Simulation summary

With HSE06, we obtain for Cs2KOsO6 (Fmm2) a largest atomic moment of 0.82 μB, a magnetisation of 0.06 T and a lead of parallel spins over the best other order of 0.0 meV per magnetic atom. Calculations on Fe7Co3ZnGeO16 (Cm) with r2SCAN+U yield a largest atomic moment of 3.96 μB, a magnetisation of 0.90 T and a lead of parallel spins over the best other order of -126 meV per magnetic atom. With r2SCAN, we obtain for TiRhCu2O6 (R-3m) a largest atomic moment of 0.79 μB, a magnetisation of 0.00 T, a size of the spin polarisation at Fermi level of 0.00 % and a lead of parallel spins over the best other order of -8 meV per magnetic atom. With r2SCAN+rVV10, we obtain for NiHgSe2 (P6_3/m) a largest atomic moment of 0.47 μB, a magnetisation of 0.00 T, a size of the spin polarisation at Fermi level of 0.00 % and a lead of parallel spins over the best other order of -5 meV per magnetic atom. With r2SCAN, we obtain for Sc3VCr2CH (Fd-3m) a largest atomic moment of 2.44 μB, a magnetisation of 0.43 T and a size of the spin polarisation at Fermi level of 53 %. Calculations on pyrite-type cobalt ditelluride with r2SCAN yield a largest atomic moment of 1.13 μB, a magnetisation of 0.18 T, a size of the spin polarisation at Fermi level of 86 % and a lead of parallel spins over the best other order of 119 meV per magnetic atom. With r2SCAN, we obtain for CrMoTi2 (Pmma) a largest atomic moment of 2.47 μB, a magnetisation of 0.00 T, a size of the spin polarisation at Fermi level of 0.00 % and a lead of parallel spins over the best other order of -245 meV per magnetic atom. Calculations on V2PdMgO6 (P1) with r2SCAN+U yield a largest atomic moment of 0.77 μB, a magnetisation of 0.21 T and a lead of parallel spins over the best other order of 3 meV per magnetic atom. Calculations on Co2TiIn (P63/mmc) with r2SCAN yield a largest atomic moment of 1.48 μB, a magnetisation of 0.00 T and a size of the spin polarisation at Fermi level of 0.00 %. Calculations on CrSnF7 (P21/c) with r2SCAN+U+rVV10 yield a largest atomic moment of 2.39 μB, a magnetisation of 0.00 T and a lead of parallel spins over the best other order of -5 meV per magnetic atom. Calculations on CoNi7 (Fm-3m) with r2SCAN yield a largest atomic moment of 1.96 μB, a magnetisation of 0.95 T, a size of the spin polarisation at Fermi level of 72 % and a lead of parallel spins over the best other order of 74 meV per magnetic atom. With r2SCAN, we obtain for Mn12Ti12C5 (F-43m) (remark: the magnetic order is undecided) a largest atomic moment of 3.14 μB, a magnetisation of 0.30 T and a size of the spin polarisation at Fermi level of 29 %. With r2SCAN, we obtain for YFe2GeSi (I4mm) a largest atomic moment of 2.67 μB, a magnetisation of 0.74 T, a size of the spin polarisation at Fermi level of 11 % and a lead of parallel spins over the best other order of 37 meV per magnetic atom. With HSE06, we obtain for MoSbO4 (I41md) (remark: the magnetic order is undecided) a largest atomic moment of 1.60 μB and a magnetisation of 0.00 T. Calculations on MoVTi2Te5 (I4mm) with r2SCAN+rVV10 (remark: the magnetic order is undecided) yield a largest atomic moment of 1.58 μB, a magnetisation of 0.07 T, a size of the spin polarisation at Fermi level of 13 % and a lead of parallel spins over the best other order of 0.0 meV per magnetic atom. Calculations on RuSnYO6 (P-31c) with r2SCAN yield a largest atomic moment of 1.58 μB, a magnetisation of 0.00 T and a lead of parallel spins over the best other order of -32 meV per magnetic atom. Calculations on Fe4TaTiGe2 (P4/mmm) with r2SCAN yield a largest atomic moment of 1.52 μB, a magnetisation of 0.00 T, a size of the spin polarisation at Fermi level of 0.00 % and a lead of parallel spins over the best other order of -88 meV per magnetic atom. Calculations on In2Mn3Cr3 (P-4m2) with r2SCAN yield a largest atomic moment of 3.93 μB, a magnetisation of 0.71 T, a size of the spin polarisation at Fermi level of 2 % and a lead of parallel spins over the best other order of -456 meV per magnetic atom. With r2SCAN+rVV10, we obtain for In2WO7 (I4/m) a largest atomic moment of 0.58 μB, a magnetisation of 0.00 T and a lead of parallel spins over the best other order of -1 meV per magnetic atom. With r2SCAN, we obtain for Mn2VTi2C2 (I4/mmm) a largest atomic moment of 2.77 μB, a magnetisation of 0.00 T and a size of the spin polarisation at Fermi level of 0.00 %. With r2SCAN, we obtain for Mo8Ni3N12 (C2/m) (remark: the magnetic order is undecided) a largest atomic moment of 1.39 μB, a magnetisation of 0.10 T, a size of the spin polarisation at Fermi level of 77 % and a lead of parallel spins over the best other order of -88 meV per magnetic atom. With r2SCAN, we obtain for InMo2Ti (P4/nmm) (remark: the magnetic order is undecided) a largest atomic moment of 0.08 μB, a magnetisation of 0.00 T, a size of the spin polarisation at Fermi level of 0.00 % and a lead of parallel spins over the best other order of 0.0 meV per magnetic atom. Calculations on ZrNi2S4 (Cmmm) with r2SCAN+rVV10 yield a largest atomic moment of 1.29 μB, a magnetisation of 0.00 T and a lead of parallel spins over the best other order of -321 meV per magnetic atom. Calculations on Fe5MnB3 (Cmcm) with r2SCAN yield a largest atomic moment of 2.82 μB, a size of the spin polarisation at Fermi level of 34 % and a lead of parallel spins over the best other order of 10 meV per magnetic atom. Calculations on beta-ferrous molybdate with r2SCAN+U yield a largest atomic moment of 3.46 μB, a magnetisation of 0.00 T and a lead of parallel spins over the best other order of -1 meV per magnetic atom. With r2SCAN, we obtain for RuYSr3O6 (R-3c) (remark: the magnetic order is undecided) a largest atomic moment of 0.63 μB, a magnetisation of 0.07 T and a lead of parallel spins over the best other order of 1 meV per magnetic atom. Experiment gives Nd2CuO4 (I4/mmm) an ordered moment of 1.3 μB (for Nd, roughly, at 0.4 K, by neutron scattering, on a single crystal). Calculations on T′-neodymium copper oxide with r2SCAN+U (remark: 4f moments left out) yield a largest atomic moment of 0.56 μB, a magnetisation of 0.00 T and a lead of parallel spins over the best other order of -160.7 meV per magnetic atom. With r2SCAN, we obtain for HfLa2O4 (Pmm2) a largest atomic moment of 0.09 μB, a magnetisation of 0.05 T and a size of the spin polarisation at Fermi level of 93 %. Calculations on Fe11Mo2Ti6 (P-6m2) with r2SCAN yield a largest atomic moment of 2.56 μB, a magnetisation of 0.82 T and a size of the spin polarisation at Fermi level of 19 %. With r2SCAN, we obtain for HfVF6 (Fm-3m) a largest atomic moment of 2.25 μB, a magnetisation of 0.00 T and a lead of parallel spins over the best other order of -4 meV per magnetic atom. With r2SCAN+U, we obtain for Ni3GdO6 (C2/m) (remark: the magnetic order is undecided) a largest atomic moment of 6.86 μB, a magnetisation of 0.00 T and a lead of parallel spins over the best other order of -2 meV per magnetic atom. With r2SCAN, we obtain for Ga18FeNb4Mg (Cmmm) a largest atomic moment of 2.91 μB, a magnetisation of 0.09 T, a size of the spin polarisation at Fermi level of 3 % and a lead of parallel spins over the best other order of 5 meV per magnetic atom.